Calculated properties

Within hybrid DFT (HSE06), CsAgPo (P4/nmm, tetragonal) ((001)-plane biaxial strain: +3%) is found to have a theoretical Eg^dir of 1.098 eV. Within DFT (PBEsol), intermetallic Ti2PtPdGa2 (P-6m2, hexagonal) (remark: without LO-TO splitting) is found to have a highest phonon wavenumber at q = 0 (without LO–TO splitting) of 294 cm-1. W4S6TeSe (Cm, monoclinic) was studied in HSE06+D3, where its atomic volume equals 19.3 Å³ per atom. Within MACE-MPA-0 (machine-learned potential), intermetallic Ba2Sr2ZnAu (P-4m2, tetragonal) is found to have an atomic volume of 42.6 Å³ per atom. Within DFT (r2SCAN), the silver copper aluminum sulfide AgCu2AlS4 (I-42m, tetragonal) is found to have a formation enthalpy of -0.56 eV per atom. BVO4 (I-4) was studied in HSEsol, where its theoretical VBM–CBM gap equals 4.66 eV. Within SevenNet-l3i5 (machine-learned potential), CaRhZn5 (P4/mmm) is found to have an atomic volume of 19.0 Å³ per atom. InSbO3 (R3m, rhombohedral) was studied in AM05, where its theoretical VBM–CBM gap equals 2.60 eV. TaVAu6 (Cmmm) was studied in HSEsol, where its near-Fermi-level density of states (DOS, window half-width ≈ 0.2 eV) equals 0.285 states/eV per atom, its spin polarisation near the Fermi level equals 29.57 % and its maximum atom-resolved spin moment equals 2.584 μB. Within MACE-MPA-0 (machine-learned potential), the potassium terbium sulfide KTbS2 (R-3m, rhombohedral) is found to have an atomic volume of 26.5 Å³ per atom. Measurements on it find a volume of 25.94 Å³/atom (295 K, diffraction). D022 Pd3In ((110)-plane biaxial strain: +1%) was studied in DFT (r2SCAN), where its atomic volume equals 16.1 Å³ per atom. Within LAK, Sn2CGe (R3m, rhombohedral) is found to have a near-Fermi-level density of states (DOS, window half-width ≈ 0.2 eV) of 0.075 states/eV per atom.